Simulation summary

HSE12 run on AgAuIn2 in P4/mmm, at 10 GPa finished: theoretical bandgap energy = 0.00 eV
DFT-r2SCAN run on tetragonal MgBaO2 in #129 finished: theoretical bandgap energy = 3.19 eV
DFT-HSE06 run on CuGePS in R3m, +1.12% shear strain between [1-100] and [11-20] (remark: doubtful) finished: theoretical bandgap energy = 0.61 eV
DFT-HSE06 run on orthorhombic Mg2BaO3 in #71, biaxially strained by -2.25% in the (010) plane finished: theoretical bandgap energy = 4.72 eV
GW (G₀W₀@PBEsol) run on TaAs2 in P6422 finished: theoretical bandgap energy = 0.00 eV
r2SCAN0 run on CsYIn2I6 in R3 finished: theoretical bandgap energy = 3.57 eV
LDA (VWN) run on PdNi in R-3m finished: theoretical bandgap energy = 0.00 eV
evGW0@PBEsol run on tetragonal Li2RbCsTe2 in #99 finished: theoretical bandgap energy = 3.62 eV
DFT-HSE06 run on Ba2HfPdO6 in Fm-3m finished: theoretical bandgap energy = 2.63 eV
HSE12s run on fluorite-type nickel disilicide, biaxially strained by +3.6% in the (111) plane finished: theoretical bandgap energy = 0.00 eV
GAM run on 2H-gallium(III) phosphide finished: theoretical bandgap energy = 1.72 eV; vs measured: GaP (P63mc): band gap = 2.19 eV (nanostructure, film, 10 K, photoluminescence excitation)
HSE12 run on TiMnCoSn in F-43m finished: theoretical bandgap energy = 1.37 eV
HISS run on rhombohedral ZnHg3Te4 in #160 finished: theoretical bandgap energy = 0.64 eV
r2SCAN0 run on trigonal Ga3P2As in #156, biaxially strained by -3% in the (0001) plane finished: theoretical bandgap energy = 2.52 eV
LDA (VWN) run on Ti2Se3 in R-3c finished: theoretical bandgap energy = 0.00 eV
DD-RSH-CAM run on tetragonal Bi2Na2O2SSe in #99, +0.75% [001] uniaxial strain finished: theoretical bandgap energy = 1.93 eV
r2SCAN+rVV10 run on orthorhombic Ni2CaLa2 in #65 finished: theoretical bandgap energy = 0.00 eV
GW (G₀W₀@PBEsol) run on hexagonal tungsten carbide, applied [0001]–[11-20] shear of +6.75% finished: theoretical bandgap energy = 0.00 eV; vs measured: unstrained WC (P-6m2): band gap = 0 eV (a metal, no gap)
GW (G₀W₀@r2SCAN) run on cubic MgTe (magnesium telluride) in #225, at 1 GPa finished: theoretical bandgap energy = 1.53 eV; vs measured: MgTe (phase not stated) at ambient pressure: band gap = 3.5 eV (approximate)
r2SCAN+rVV10 run on tetragonal MnRb2Cl5Br in #107 finished: theoretical bandgap energy = 0.89 eV
DFT-r2SCAN run on trigonal Mo2Ge in #164 finished: theoretical bandgap energy = 0.00 eV
PBE0-1/3 run on Mg2Cd3S2Te3 in Imm2 finished: theoretical bandgap energy = 2.85 eV
SCAN run on tetragonal Ru2LaAsP in #107 finished: theoretical bandgap energy = 0.00 eV
SOGGA run on rhombohedral MoW4Ta2 in #166 finished: theoretical bandgap energy = 0.00 eV